Computed values

According to phonons alone in r2SCAN, at 300 K, ScNbB4 (space group No. 71) (spin-orbit: if heavy) has a phonon-limited resistivity at 300 K of 7.97 μΩ cm and a mean free path of electrons at 300 K in r2SCAN, with any correction for spin-orbit coupling of 27.5 nm.
According to r2SCAN, from the optical spectrum, Na4Li8Sn3P (space group No. 221) has a plasma energy of the free electrons of 3.53 eV.
According to HSE06, GaNb3S6 (space group No. 8) has a volume of 19.2 Å³/atom.
At the r²SCAN level, LiMo3N4 (space group No. 194) shows a volume of 9.7 Å³/atom.
At the Boltzmann equation in r2SCAN level, ZnHfN2 (space group P3m1) (temperature: 300, grain: 20) shows a mean lattice thermal conductivity at 300 K by the Boltzmann equation in r2SCAN of 8.97 W/(m K), a lattice thermal conductivity in its worst direction at 300 K by the Boltzmann equation in r2SCAN of 7.31 W/(m K), a ratio of the best direction's lattice thermal conductivity to the worst's at 300 K by the Boltzmann equation in r2SCAN of 1.34, a mean width of the phonons, as a share of their frequency, at 300 K by the Boltzmann equation in r2SCAN of 3.30 %, a share of the lattice thermal conductivity that is tunnelling between modes at 300 K by the Boltzmann equation in r2SCAN of 2.31 % and a mean lattice thermal conductivity in r2SCAN at 300 K in grains of 20 nm of 3.7 W/(m K).
According to r2SCAN+D3, NaBaAsTe3 (space group No. 147) has a shear modulus of 7 GPa and a Young's modulus of 20 GPa.
At the r²SCAN level, the (10-10) surface plane of Mg2BeN2 (space group No. 166) shows a surface energy of 1.28 J/m2.
According to PBEsol, Ba6NiIn2 (space group No. 189) has a shear modulus of 4 GPa and a Young's modulus of 12 GPa.
According to r2SCAN+rVV10, PdAu2SiSe4 (space group Ibam) (temperature: 300) has a lattice thermal conductivity along c at 300 K by the Boltzmann equation in r2SCAN of 2.92 W/(m K).
According to r²SCAN, C14 Laves phase YTc2 has a formation energy of -0.17 eV/atom.
According to r2SCAN+rVV10, Rh2AlGe2 (space group No. 156) has a volume of 15.3 Å³/atom.
According to Boltzmann equation in r2SCAN, with Mg's mass set to 54.9, Mg2Mn(CN2)3 (space group P-3m1) (temperature: 300, mass of: Mg, mass: 54.9) (remark: without scattering by spins) has a mean lattice thermal conductivity at 300 K by the Boltzmann equation in r2SCAN, with one element's mass changed of 10.60 W/(m K), a lattice thermal conductivity in its best direction at 300 K by the Boltzmann equation in r2SCAN, with one element's mass changed of 10.98 W/(m K), a lattice thermal conductivity in its worst direction at 300 K by the Boltzmann equation in r2SCAN, with one element's mass changed of 9.84 W/(m K), a ratio of the best direction's lattice thermal conductivity to the worst's at 300 K by the Boltzmann equation in r2SCAN, with one element's mass changed of 1.12, a mean lattice thermal conductivity with one isotope of each element at 300 K by the Boltzmann equation in r2SCAN, with one element's mass changed of 10.79 W/(m K) and a lattice thermal conductivity along a at 300 K by the Boltzmann equation in r2SCAN, with one element's mass changed of 10.98 W/(m K).
At the r²SCAN level, the (201) surface of Na3Mg3Sc3TeSe8 (space group Cm) shows a surface energy of 0.51 J/m2.
At the HSE06 level, Sc2WO6 (space group No. 150) shows a formation energy of -3.05 eV/atom.
According to r²SCAN, the (310) surface plane of Ti4Ta5O (space group No. 71) has a work function of 4.37 eV.
At the r²SCAN level, the (010) surface plane of SrIrO3 (space group No. 63) shows a surface energy of 1.47 J/m2.
According to r2SCAN, from the optical spectrum, rutile-type tungsten dioxide has a plasma energy of the free electrons of 4.20 eV.
According to r2SCAN+U, MnTiGeO5 (space group No. 2) has a bulk modulus of 120 GPa.
At the r2SCAN+rVV10 level, Mg3BiSb5 (space group No. 24) shows a density of 5.30 g/cm³, an energy above competing phases of 62 meV/atom and a cohesive energy of 2.66 eV/atom.
According to HSE06, POF3 (space group P-3m1) has a calculated band gap of 8.04 eV.
At the r²SCAN level, the (11-20) surface plane of LaOs3IrSb12 (space group No. 148) (remark: may be polar) shows a surface energy of 1.20 J/m2.
At the r2SCAN+U level, CsTlCu2O2 (space group Pmmn) shows a formation energy of -0.90 eV/atom.
According to r²SCAN, the (310) surface of Ta3Nb (space group Pm-3n) has a surface energy of 2.51 J/m2.
According to r²SCAN, Ca2Bi2O5 (space group P-1) has a magnetic moment of 0.00 μB/atom.
At the HSE06 level, TlPbF3 (space group No. 160) shows a calculated band gap of 4.39 eV.
At the G0W0@r2SCAN level, CsHgZnF6 (space group No. 131) shows a narrowing of the bands at the Fermi level by G0W0 from r2SCAN of -17 %, an occupied bandwidth by G0W0 from r2SCAN of 6.26 eV and a quasiparticle weight Z at the Fermi level by G0W0 from r2SCAN of 0.50.
According to r²SCAN, SrSmNiO4 (space group I4mm) has an energy above competing phases of -10 meV/atom and a states at Fermi level of 0.08 per eV per atom.
According to r²SCAN, ilmenite FeTiO3 (space group R-3) has a volume of 10.3 Å³/atom. As measured, FeTiO3 (R-3) has a volume of 10.53 Å³/atom (diffraction).
According to r2SCAN+rVV10, Ac2BiO2 (space group No. 63) has a volume of 25.7 Å³/atom.
According to vdW-DF-cx, rhenium sulfide selenide (space group No. 15) has a formation energy of -0.49 eV/atom.
According to r²SCAN, CoNiAs4 (space group P21/c) has a volume of 15.8 Å³/atom.
According to r²SCAN, TmGeO (space group No. 166) (remark: 4f moments left out) has a magnetic moment of 0.00 μB/atom.